According to hybrid DFT (HSE06), Na7Fe6O13 (space group R-3) has a band gap by HSE06 of 2.02 eV.
According to hybrid DFT (HSE06), RbCuThS3 (space group No. 63) has a band gap by HSE06 of 3.02 eV.
Experiment gives AgF2 (Pbca) a band gap of 2.2 eV (alpha-AgF2, ceramic, spectroscopic ellipsometry). According to hybrid DFT (HSE06), α-AgF2 has a band gap by HSE06 of 2.58 eV.
According to hybrid DFT (HSE06), K2UTcO6 (space group No. 225) has a band gap by HSE06 of 1.85 eV.
According to hybrid DFT (HSE06), Rb2FeF4 (space group I4/mmm) has a band gap by HSE06 of 3.59 eV.
At the hybrid DFT (HSE06) level, Cs9Ni8O17 (space group No. 44) shows a band gap by HSE06 of 3.12 eV.
According to hybrid DFT (HSE06), tetragonal CuCr2O4 (space group No. 141) has a band gap by HSE06 of 2.12 eV.
At the hybrid DFT (HSE06) level, Cu3Mn3Ta2O12 (space group Cm) shows a band gap by HSE06 of 1.08 eV.
According to hybrid DFT (HSE06), Eu2PO3N (space group C2/m) has a band gap by HSE06 of 2.74 eV.
According to hybrid DFT (HSE06), K3OsTa2O9 (space group No. 164) has a band gap by HSE06 of 1.65 eV.
At the hybrid DFT (HSE06) level, NaNi2O4 (space group No. 11) shows a band gap by HSE06 of 1.88 eV.
According to hybrid DFT (HSE06), MnPdCl6 (space group R-3) has a band gap by HSE06 of 1.67 eV.
At the hybrid DFT (HSE06) level, Mn5Nb2O12 (space group No. 148) shows a band gap by HSE06 of 2.29 eV.
Experiment gives Mn2O3 (ζ, perovskite, P-1) a band gap of 0.45 eV (direct). At the hybrid DFT (HSE06) level, Mn2O3 (space group No. 148) shows a band gap by HSE06 of 2.20 eV.
At the hybrid DFT (HSE06) level, Cr3O5 (space group No. 15) shows a band gap by HSE06 of 0.15 eV.
At the hybrid DFT (HSE06) level, CaNiSi2O6 clinopyroxene shows a band gap by HSE06 of 5.98 eV.